{"formula": "BaCuB2O5", "sg": "#5", "xc": "r2SCAN+D4", "V/N [Å³ per atom]": 13.0, "experimental value": "volume 13.04 Å³/atom (diffraction)"}
{"formula": "perovskite RbMnF3", "sg": "Pm-3m", "xc": "DFT (LDA)", "V/N [Å³ per atom]": 14.0}
{"formula": "FeB-type ThSi", "xc": "r2SCAN-L", "V/N [Å³ per atom]": 24.4, "experimental value": "volume 24.08 Å³/atom (diffraction)"}
{"formula": "CsOs2O6", "sg": "Fd-3m", "xc": "MS2", "V/N [Å³ per atom]": 14.5}
{"formula": "α-Cr", "xc": "optB86b-vdW", "V/N [Å³ per atom]": 11.4, "experimental value": "volume 11.99 Å³/atom (diffraction)"}
{"formula": "AgBiP2S6", "sg": "#2", "xc": "r2SCAN+D4", "V/N [Å³ per atom]": 22.1, "experimental value": "volume 21.67 Å³/atom (293 K, diffraction)"}
{"formula": "skutterudite CeOs4P12", "xc": "OFR2", "V/N [Å³ per atom]": 15.5}
{"formula": "Ta2NiS5", "sg": "#63", "xc": "BLYP", "remark": "it relaxed far from the starting structure", "V/N [Å³ per atom]": 42.3}
{"formula": "dreyerite (BiVO4)", "xc": "PBE+U", "V/N [Å³ per atom]": 14.8, "experimental value": "volume 14.63 Å³/atom (diffraction)"}
{"formula": "pyrochlore Nd2Zr2O7", "xc": "DFT-r2SCAN", "V/N [Å³ per atom]": 13.9, "experimental value": "volume 13.86 Å³/atom (diffraction)"}
{"formula": "Tl2O3", "sg": "#206", "xc": "rVV10", "V/N [Å³ per atom]": 15.8, "experimental value": "volume 14.65 Å³/atom (diffraction)"}
{"formula": "cubic Ag2MoO4", "xc": "optB88-vdW", "V/N [Å³ per atom]": 14.6, "experimental value": "volume 14.45 Å³/atom (298 K, diffraction)"}
{"formula": "Al", "sg": "Fm-3m", "xc": "HSEsol", "V/N [Å³ per atom]": 16.0, "experimental value": "volume 16.60 Å³/atom (diffraction)"}
{"formula": "YNiGe3", "sg": "#65", "xc": "B3LYP", "V/N [Å³ per atom]": 18.6}
{"formula": "Mn5Si3O12 garnet", "xc": "vdW-DF3-opt2", "V/N [Å³ per atom]": 10.3, "experimental value": "volume 10.40 Å³/atom (diffraction)"}
{"formula": "C-type Sc2O3", "xc": "r2SCAN+rVV10", "V/N [Å³ per atom]": 11.8, "experimental value": "volume 11.80 Å³/atom (diffraction)"}
{"formula": "Nb", "sg": "Im-3m", "xc": "rev-vdW-DF2", "V/N [Å³ per atom]": 17.8, "experimental value": "volume 18.07 Å³/atom (diffraction)"}
{"formula": "chalcopyrite AgInS2", "sg": "#122", "xc": "optB86b-vdW", "V/N [Å³ per atom]": 24.6, "experimental value": "volume 24.16 Å³/atom (diffraction)"}
{"formula": "A15 Nb3Al", "xc": "PET-OMATPES (a learned potential that was trained on r2SCAN), at its own relaxed structure and not DFT's", "V/N [Å³ per atom]": 17.6}
{"formula": "La3LuSe6", "sg": "Pnnm", "xc": "vdW-DF3-opt2", "V/N [Å³ per atom]": 26.8, "experimental value": "volume 26.68 Å³/atom (193 K, diffraction)"}
{"formula": "monoclinic Ba2TiO4", "xc": "PBE0", "V/N [Å³ per atom]": 17.8, "experimental value": "volume 17.61 Å³/atom (diffraction)"}
{"formula": "monoclinic NaSbS2", "xc": "vdW-DF-cx", "V/N [Å³ per atom]": 23.6, "experimental value": "NaSbS2 (P-1): volume 23.95 Å³/atom (diffraction)"}
{"formula": "CuCd(SeO3)2", "sg": "#14", "xc": "DFT-PBE", "V/N [Å³ per atom]": 16.2, "experimental value": "volume 14.13 Å³/atom (293 K, diffraction)"}
{"formula": "Ba2SmInSe5", "sg": "Cmc21", "xc": "MS2", "V/N [Å³ per atom]": 30.4, "experimental value": "volume 29.67 Å³/atom (153 K, diffraction)"}
{"formula": "Pr3Ga3Ge2O10S3", "sg": "#190", "xc": "r2SCAN+D4", "V/N [Å³ per atom]": 15.4}
{"formula": "orthorhombic K3SbS4", "xc": "DFT-HSE06", "V/N [Å³ per atom]": 30.2, "experimental value": "volume 29.12 Å³/atom (diffraction)"}
{"formula": "K2FeGe3Se8", "sg": "#4", "xc": "HSE06+D3", "remark": "D3 may have made this false", "V/N [Å³ per atom]": 27.2, "experimental value": "volume 28.22 Å³/atom (153 K, diffraction)"}
{"formula": "UO2", "sg": "Fm-3m", "xc": "BEEF-vdW", "V/N [Å³ per atom]": 13.5, "experimental value": "volume 13.63 Å³/atom (diffraction)"}
{"formula": "cubanite (CuFe2S3)", "sg": "Pnma", "xc": "vdW-DF-cx", "V/N [Å³ per atom]": 17.2, "experimental value": "volume 18.65 Å³/atom (diffraction)"}
{"formula": "LaAl", "sg": "Cmcm", "xc": "DFT-PBE", "V/N [Å³ per atom]": 26.6}
{"formula": "chalcopyrite-type ZnSiP2", "xc": "r2SCAN+rVV10", "V/N [Å³ per atom]": 18.8}
{"formula": "bytízite (Cu3SbSe3)", "xc": "r2SCAN-L", "V/N [Å³ per atom]": 21.1, "experimental value": "volume 20.70 Å³/atom (diffraction)"}